Calculated properties

hexagonal NiCo6Ge (P-6m2, #187) (+1.5% biaxial strain in the (0001) plane) was studied in SevenNet-l3i5 (machine-learned potential), where its volume equals 11.4 Å³ per atom.

In the lab, unstrained ZnTe (P63mc) shows a volume of 27.59 Å³/atom (diffraction). Within DFT-r2SCAN, hexagonal zinc telluride (P63mc, #186) (+1.5% biaxial strain in the (11-20) plane) is found to have a volume of 29.2 Å³ per atom.

When Ta2O5 (Pmmm) is measured, the volume is 12.73 Å³/atom (diffraction). Within DFT-r2SCAN, tetragonal tantalum pentoxide (I4/mmm, #139) is found to have a volume of 14.2 Å³ per atom.

Within DFT-r2SCAN, tetragonal MgHfPtZn (P42/mmc, #131) is found to have a volume of 17.0 Å³ per atom.